Calculated properties

Formula, Symmetry, Method, Remark, Result, observed
BaAl4Se7, Pc, r2SCANh, -, average volume per atom 26.7 Å³ per atom, "volume 25.32 Å³/atom (93 K, diffraction)"
hcp Mg, P63/mmc, r2SCAN+rVV10, -, lattice constant a 3.175 angstrom; unit-cell parameter c 5.147 angstrom, "a = 3.209, c = 5.209 Å (hcp)"
TiAg2Cs2S4, P42/mcm, GGA-PBE, -, lattice constant a 6.097 angstrom; unit-cell parameter c 13.982 angstrom, "a = 6.024, c = 13.566 Å (153 K, X-ray diffraction)"
α-LiBO2, -, BEEF-vdW, -, lattice constant a 5.687 angstrom; cell parameter along the b axis 4.403 angstrom; unit-cell parameter c 6.703 angstrom; unit cell parameter beta 109.35 degrees, "a = 5.853, b = 4.346 Å (monoclinic, infinite BO2 chains, single crystal, P2_1/c setting, single-crystal XRD, on the paper's own axes)"
diaspore (AlO2H), Pnma, vdW-DF3-opt2, -, K0 156 GPa, bulk modulus 145.3 GPa (ultrasonics by Haussühl)
3C-SiC, F-43m, vdW-DF-cx, -, elastic tensor component C33 385 GPa; elastic tensor component C44 242 GPa; elastic tensor component C66 242 GPa, "C44 256 GPa (zinc blende (3C, beta), quoted earlier experiment)"
full-Heusler GaNbNi2, -, r2SCANh, -, formation energy -0.38 eV per atom, -
MnBaF4, Cmc21, HSEsol, in its own antiferromagnetic order, magnetic moment per atom 0.00 Bohr magnetons per atom, -